DFT results

Compound  Symmetry  System  observed  Theory  Remark  Result
rock-salt lutetium monosulfide  Fm3̄m  -  -  MACE-MPA-0 (machine-learned potential)  -  longitudinal speed of sound in a polycrystal 4.393 km/s; transverse speed of sound in a polycrystal 2.341 km/s; elastic Debye temperature 288.2 K
TiAgIrRu  P3m1  -  -  PET-MAD-S 1.6 (machine-learned potential)  -  volume 15 Å³/atom
RuNbGe₂  I4̄m2  -  -  WC  -  density of states within about 0.2 eV of the Fermi level 0.745 states/eV per atom; mean Fermi velocity 4.027 10⁵ m/s
rock-salt strontium oxide  -  -1% (111) biaxial strain  unstrained SrO (Fm-3m): volume = 17.01 Å³/atom (diffraction)  rigid-ion Morse (force field)  -  volume 17 Å³/atom
cubic cadmium sulfide  F4̄3m  pressurized to 1 GPa  CdS (hexagonal, P63mc) at ambient pressure: thermal conductivity = 15.9 W/(m K) (single crystal, 298 K)  PET-MAD-S 1.6 (machine-learned potential)  -  mean lattice thermal conductivity at 300 K 13.07 W/(m K); mean lattice thermal conductivity at 300 K with a single isotope of each element 13.73 W/(m K)
CaF2-type cobalt disilicide  -  +2% axial strain in the [110] direction  unstrained CoSi2 (Fm-3m): plasma energy = 5.8 eV (optical)  DFT (PBEsol)  -  density of states within about 0.2 eV of the Fermi level 0.345 states/eV per atom; mean Fermi velocity 7.381 10⁵ m/s; Drude plasma energy (mean over directions) 6.412 eV; resistivity times mean free path, ρλ (mean over directions) 9.281 10⁻¹⁶ Ω m²; energy relative to the unstrained cell 3.609 meV/atom; uniaxial stress, positive in tension 4.640 GPa
Al₂GaPAs₂  I4̄m2  -  -  PET-OMAD-S (machine-learned potential)  without LO-TO splitting  top optical phonon 410 cm-1
calcium carbide-I  -  -3% axial strain in the [110] direction  -  PBE0@PBE  -  calculated band gap 3.2 eV
D022 tantalum trialuminide  -  -  formation enthalpy = -26.1 kcal/mol (298 K)  SevenNet-l3i5 (machine-learned potential)  -  energy of formation -0.4 eV/atom
wurtzite AlN  P63mc  -  C44 = 118 GPa (hexagonal, single crystal, 298 K), Poisson's ratio = 0.24 (ceramic, substrate material), Vickers hardness = 12 GPa (ceramic, hot-pressed), longitudinal speed of sound = 10127 m/s (wurtzite), transverse speed of sound = 6280 m/s (ceramic), Debye temperature = 1150 K (298 K)  PET-OMAD-S (machine-learned potential)  -  elastic constant C44 104.1 GPa; Poisson's ratio (Hill average) 0.248; Vickers hardness (empirical estimate) 17.67 GPa; longitudinal speed of sound in a polycrystal 10.36 km/s; transverse speed of sound in a polycrystal 6.000 km/s; elastic Debye temperature 906.3 K
antifluorite K2Se  Fm-3m  -  -  DFT (PBE)  -  calculated band gap 2.1 eV
GaAl2P2As  P3m1  on the lattice of InAl2P2As  -  DFT (PBEsol)  -  mean electron mass 0.09 m_e
Al₂InPAs₂  I4̄m2  +0.75% (001) biaxial strain  -  DFT (PBEsol)  -  mean electron mass 0.10 m_e
Al₂TiB₆  R3̄m  -  -  DFT-LDA  -  energy of formation -0.4 eV/atom
delafossite AgInO2  R-3m  -  a = 3.276, c = 18.875 Å (3-layer polytype, powder X-ray diffraction)  DFT (PBEsol)  -  density 7.255 g/cm³; mean distance to the nearest neighbour 2.093 Å; lattice constant a 3.275 Å; lattice constant c 18.83 Å; mean distance from the Ag site to its 2 nearest neighbours 2.066 Å
zinc-blende InAs  F-43m  at 4.5 GPa  InAs (F-43m) at ambient pressure: volume = 27.79 Å³/atom (diffraction)  DFT (PBE)  -  volume 27 Å³/atom
FeAsS  P21/c  -  -  DFT (PBEsol)  without LO-TO splitting  top optical phonon 471 cm-1
Al₃AsSb₂  P3m1  -1.5% axial strain in the [0001] direction  -  LAK  -  volume 28 Å³/atom
IrO2  P42/mnm  +2.4% biaxial strain in the (001) plane  -  PW91  -  density of states within about 0.2 eV of the Fermi level 0.511 states/eV per atom
cubic Laves phase yttrium dialuminide  -  -  C11 = 171 GPa  DFT (PBEsol)  -  density of states within about 0.2 eV of the Fermi level 0.599 states/eV per atom; shear modulus (Hill average) 63.66 GPa; Young's modulus (Hill average) 152.6 GPa; elastic constant C11 182.3 GPa; elastic constant C12 35.40 GPa; elastic constant C44 57.86 GPa
wurtzite boron phosphide  -  +2% (0001) biaxial strain  unstrained BP (F-43m): volume = 11.77 Å³/atom (diffraction)  DFT (PBE)  -  volume 12 Å³/atom
LiH  Fm-3m  -  longitudinal speed of sound = 10.15 km/s (polycrystal, 298 K, 7Li isotope, Voigt average of single-crystal constants, ultrasound), transverse speed of sound = 6.83 km/s (polycrystal, 298 K, 7Li isotope, Voigt average of single-crystal constants, ultrasound), Debye temperature = 1135 K (from elastic constants, from ultrasonic elastic constants)  DFT (PBE)  -  longitudinal speed of sound in a polycrystal 10.65 km/s; transverse speed of sound in a polycrystal 7.204 km/s; elastic Debye temperature 1168 K
B2 CuY  -  -  formation enthalpy = -39 kJ/mol  r2SCAN meta-GGA  -  energy of formation -0.2 eV/atom
B1 cadmium telluride  -  -  CdTe (F-43m): formation enthalpy = -102 kJ/mol, or -0.529 eV/atom (298 K)  DFT (PBE)  -  energy of formation -0.3 eV/atom